Calculated properties

## YSc2Se3 in P-3m1, no. 164
DFT-PBEsol results
V/N: 20.8 Å3/atom

## CsCuO in Pnma, no. 62
r2SCAN+U results
V/N: 25.3 Å3/atom
measured: CsCuO (Ama2): volume 25.60 Å³/atom (diffraction)

## Cd2InSbTe2 in Imm2, no. 44
r2SCAN+rVV10 results
V/N: 34.7 Å3/atom

## Zr3SnO8 in P1
DFT-HSE06 results
V/N: 11.8 Å3/atom